First-principles data

(11-20) δ-WN surface, 7.1 Å thick layer by PBEsol => vacuum work function 4.6 eV; vs expt.: WN (phase not stated): work function 5 eV (capacitor top electrode material)
Hf2SnS3O3, sheet by PBE (remark: doubtful) => CBM depth below vacuum 4.6 eV
monoclinic Zn2Mg5O7 in C2/m, monoclinic, Al_{Zn}, substituted fraction x = 1/6 by rev-vdW-DF2 => calculated largest energy gap near the Fermi level 2.882 eV, calculated E_gap (HOMO-LUMO) 0.000 eV
beta-RuP4 in P-1, (010) surface, 13.2 Å film by PBE0@PBE => CBM depth below vacuum 4.5 eV
monoclinic Ta2TiGe2Si4 in C2, monoclinic, V_{Ta}^{×}, 27 atoms/cell by SCAN => DOS within ~0.4 eV of EF 0.322 states/eV per atom
(001) tetragonal TaSi2 surface in I4/mmm, tetragonal, 4.1 Å thick layer by PBEsol => DOS within ~0.2 eV of EF 0.819 states/eV per atom
rhombohedral AlSc in R-3m, rhombohedral, +4.5% biaxial strain in the (111) plane by PBEsol => a-axis length 4.943 Å, unit-cell parameter c 5.761 Å
hexagonal AlAg in P-6m2, hexagonal by PBE => mean atomic volume 17 Å³ per atom; vs expt.: AlAg (R-3m): volume 17.18 Å³/atom (diffraction)
trigonal ordered Sn0.5Ge0.5Sb in P-3m1, trigonal by PET-OMAD-S (machine-learned potential) => mean atomic volume 26 Å³ per atom
trigonal Mo3NbC2N2 in P3m1, trigonal, P_{C} (next to 6 Mo), substituted fraction x = 1/8 by r2SCAN+rVV10 => substitution energy E_sub 0.3 eV
monoclinic Al3B5N8 in Cm, monoclinic, Zn_{Al} (site 1 of 3), substituted fraction x = 1/6 by PBEsol+D3 (remark: doubtful: it includes the strain energy of another functional's geometry) => substitution energy E_sub 3.7 eV
trigonal AlIn5N6 in P3m1, trigonal, Sn_{In} (site 1 of 5), substituted fraction x = 1/15 by rSCAN => calculated E_gap (HOMO-LUMO) 0.000 eV
rhombohedral Sb2Te3 in R-3m, neutral Te vacancy (3-fold site), under +2% of biaxial strain in the (0001) plane, 35-atom cell, Te-rich by PBE+D3 => formation enthalpy 1.5 eV
monoclinic ordered Ge0.5Sn1.5SiN4 in Pm, monoclinic by PBEsol => compression modulus 148 GPa
(11-20) WC-type NbN surface, 8.8 Å thick layer by PBE (remark: doubtful: it includes the strain energy of another functional's geometry) => surface formation energy 3.0 J m-2
C15 Ir2Sc, Ir_{Sc}^{×}, 24-atom host supercell, Ir-rich regime by PBE (remark: doubtful: it includes the strain energy of another functional's geometry) => formation enthalpy 1.2 eV